compound & space group & case & method & theoretical smallest direct gap [eV] & experiment \\
\hline
rhombohedral bismuth triselenide & - & - & HSE06+D4 & 0.584 & band gap = 0.27 eV (tetradymite, 298 K) \\
ordered W0.5Mo0.5O2 & Cm, monoclinic & P = 2 GPa & r2SCAN+rVV10 & 1.494 & - \\
orthorhombic tridymite (silicon dioxide) & C2221, orthorhombic & (100) in-plane biaxial strain of +3%, no out-of-plane cell relaxation & DFT-PBE & 5.333 & unstrained SiO2 (P42/mnm): optical gap = 8.75 eV (single crystal, 290 K, optical absorption threshold) \\
HfSi2C3 & P63mc & - & HSE03 & 1.537 & - \\